When the (110) surface of YNbPd (I4mm) (11.4 Å film) is calculated with DFT (PBEsol), the work function is 3.59 eV. When a (001) film of ScAu2 (about 13 Å thick) is calculated with DFT (PBE), the work function is 4.76 eV. When a (110) slab of TiNiGe2 (titanium nickel germanide) (Pmn21) (9.8 Å film) is calculated with r2SCAN meta-GGA, the work function is 4.52 eV. When a (001) slab of WMo2Si6 (tungsten molybdenum silicide) (C222) (19.9 Å film) is calculated with DFT (PBE), the work function is 4.19 eV. We ran DFT (PBEsol) on a (110) slab of L10 TiGa (21.6 Å film) and found that its work function is 4.09 eV. When a (110) slab of Hf-Pd-Bi compound HfPdBi (I4mm) (14.3 Å film) is calculated with r2SCAN+SOC, the work function is 3.92 eV. When a (100)-oriented film of Al-Cu compound AlCu (about 11 Å thick) is calculated with DFT-LDA, the work function is 4.80 eV. We ran DFT-LDA on an atomically thin sheet of NbSe2 (niobium selenide) (P63/mmc) (5 layers) and found that its work function is 5.87 eV. In the lab, NbSe2 (P63/mmc) shows a work function of 5.9 eV. When the S(Se) defect (3-fold site) in a sheet of Bi3Se4 (bismuth selenide) (1 in 16) is calculated with DFT-LDA (remark: doubtful), the work function is 4.73 eV. When the (110) surface of PdNiSi2 (Pmm2) (4.6 Å film) is calculated with DFT-LDA, the work function is 5.11 eV. We ran WC on a (010) slab of Ta3CN2 (Amm2) (13.7 Å film) and found that its work function is 4.27 eV. We ran DFT (PBE) on a (11-20) film of In2PSb (about 8 Å thick (on the ordered crystal's own axes)) and found that its work function is 4.09 eV. When the (100) surface of SrSnP (P4/nmm) (10.8 Å film) is calculated with DFT (PBEsol), the work function is 3.56 eV. When a (111) slab of L12 ScPt3 (9.2 Å film) is calculated with DFT (PBE), the work function is 4.84 eV. When a (100) slab of TiIrO4 (titanium iridium oxide) (Cmmm) (6.4 Å film) is calculated with DFT (PBEsol), the work function is 5.69 eV. When an atomically thin sheet of HfSnSe4 (hafnium tin selenide) is calculated with SCAN (remark: doubtful), the work function is 6.10 eV. When the (100) surface of TaSiAs (P4/nmm) (8.7 Å film) is calculated with DFT-LDA, the work function is 4.68 eV. We ran DFT (PBEsol) on the (010) surface of YAlGe (Cmcm) (10.3 Å film) and found that its work function is 2.55 eV. When a (100) slab of NbP2 (niobium phosphide) (C2/m) (3.9 Å film) is calculated with r2SCAN meta-GGA, the work function is 4.20 eV. We ran DFT-LDA on an atomically thin sheet of TiS2 (titanium sulfide) (P-3m1) (5 layers) and found that its work function is 6.06 eV. When the (100) surface of NbAs (I41md) (6.9 Å film) is calculated with DFT (PBEsol), the work function is 4.65 eV. We ran r2SCAN meta-GGA on the As(S) defect in a sheet of WS2 (tungsten sulfide) (7.14% As) and found that its work function is 5.96 eV. We ran DFT-LDA on a neutral Pb vacancy in a sheet of PbO (36-atom cell) (remark: doubtful) and found that its work function is 4.72 eV. We ran DFT (PBE) on a (010) slab of Cu-Au compound CuAu (C2/m) (13.7 Å film) and found that its work function is 4.67 eV. We ran DFT (PBE) on a (111) slab of L12 Fe3Pt (4.3 Å film) and found that its work function is 4.76 eV. We ran r2SCAN meta-GGA on a (110) slab of Heusler LiIrGa2 (6.4 Å film) and found that its work function is 4.42 eV. When a (10-10) slab of Y-Au-Sn compound YAuSn (P63mc) (16.3 Å film) is calculated with DFT (PBE), the work function is 4.49 eV. We ran r2SCAN meta-GGA on the Pb(Sb) defect (site 1 of 2) in a sheet of ordered BiSbS1.5Te1.5 (1 in 4) (remark: doubtful) and found that its work function is 5.73 eV. We ran DFT (PBEsol) on the (100) surface of Zr2Co2In (P4/mbm) (3.5 Å film) and found that its work function is 3.32 eV. We ran PW91 on the (111) surface of Ta3Cu (Pm-3m) (9.3 Å film) and found that its work function is 4.34 eV. We ran DFT (PBEsol) on the (100) surface of lautite (CuAsS) (Pnma) (22.5 Å film) and found that its work function is 4.35 eV. We ran DFT-LDA on a (001) slab of perovskite YTiO3 (5.2 Å film) and found that its work function is 3.25 eV.